First-principles data

SnSi₃O₈ (R3m)
functional: vdW-DF-C09
average electron effective mass: 0.88 m₀

In₂ScAlN₄ (I-4), at the lattice parameters of In₂GaAlN₄
functional: r²SCAN
average electron effective mass: 0.34 m₀

SnTe, ultrathin sheet
functional: GGA-PBEsol
remark: doubtful
average electron effective mass: 0.07 m₀

CsBr (Fm-3m), on the lattice of CsCl
functional: revPBE
average electron effective mass: 0.36 m₀

Sc2Ge2Se5 (P-3m1)
functional: LDA
average electron effective mass: 0.23 m₀

In₂O₃ (C2/m)
functional: rev-vdW-DF2
average electron effective mass: 0.15 m₀
expt.: In2O3 (cubic, Ia-3): electron mass = 0.3 m_e

elpasolite-type Cs₂AgInF₆, uniaxial [001] strain of -1.5%
functional: GGA-PBEsol
average electron effective mass: 0.42 m₀

MgZn₄O₅ (R3m)
functional: BLYP
average electron effective mass: 0.20 m₀

HfSiC₂ (P6₃mc)
functional: r²SCAN
average electron effective mass: 0.31 m₀

LiGaC (P63/mmc)
functional: GGA-PBEsol
average electron effective mass: 0.27 m₀

K₂LiVS₄ (Fddd), +2% biaxial strain parallel to (001)
functional: r²SCAN+rVV10
average electron effective mass: 1.69 m₀

SnPtS₄ (C2/m), +2% biaxial strain parallel to (100)
functional: PBE+D3(BJ)
average electron effective mass: 0.39 m₀

Sc₃AlN₄ (C2/m)
functional: LDA
remark: doubtful: the gap is so narrow that the bands may be inverted
average electron effective mass: 0.27 m₀

Al2SeS, sheet, on the lattice of Ga2SeS
functional: LDA
average electron effective mass: 0.51 m₀

Cu2AlGaS4 (I-4), -1% biaxial strain in the (001) plane
functional: PBE+D3
average electron effective mass: 0.18 m₀

B₃NAs₂ (Imm2)
functional: GLLB-SC
average electron effective mass: 0.36 m₀

GaY₂BN₄ (P3m1)
functional: SCAN
average electron effective mass: 0.21 m₀

Pb5Zr3Ti2O15 (R3m)
functional: LDA
average electron effective mass: 0.75 m₀

CdZn₃S₄ (P3m1), uniaxial [1-100] strain of +2.4%
functional: GGA-PBEsol
average electron effective mass: 0.15 m₀

monoclinic HfO₂, -0.5% biaxial strain parallel to (010)
functional: GGA-PBE
average electron effective mass: 1.24 m₀

InBAl₂As₄ (Pm), uniaxially strained by -2.4% along [100], zero transverse strain
functional: LDA
remark: doubtful
average electron effective mass: 0.39 m₀

HfZrTi2S8 (Pm)
functional: GFN1-xTB (tight binding)
remark: doubtful: it relaxed to a cell whose proportions differ from the given one's by over 8%
average electron effective mass: 3.91 m₀

gamma-CuI, +2% biaxial strain parallel to (111)
functional: GGA-PBE
average electron effective mass: 0.15 m₀
expt.: unstrained CuI (F-43m): electron mass = 0.3 m_e (quoted handbook value)

InAl₃O₆ (C2/m)
functional: vdW-DF2
average electron effective mass: 0.34 m₀

ZrGeSi4N8 (Pm)
functional: GGA-PBE
average electron effective mass: 0.69 m₀

Mg₂SiO₄ (P-3m1), uniaxially strained by +2% along [0001], zero transverse strain
functional: PBE+D3(BJ)
average electron effective mass: 0.39 m₀

InAlN₂ (R3m)
functional: r²SCAN
average electron effective mass: 0.16 m₀

Lu₂GaAlS₅O (Cm)
functional: GGA-PBEsol
average electron effective mass: 0.32 m₀

tetragonal ZrOS (P4/nmm), -1.2% biaxial strain parallel to (110)
functional: GLLB-SC
average electron effective mass: 0.41 m₀

GeSn2N4 (P21/m), +1.8% shear strain between [100] and [010]
functional: LDA
average electron effective mass: 0.13 m₀

MgAl2SiO6 (P-3m1), +3% biaxial strain in the (0001) plane, other dimensions held
functional: PBE+D3(BJ)
average electron effective mass: 0.44 m₀

CaMg₂Bi₂ (P-3m1), uniaxial [0001] strain of +3%
functional: GGA-PBEsol
average electron effective mass: 0.04 m₀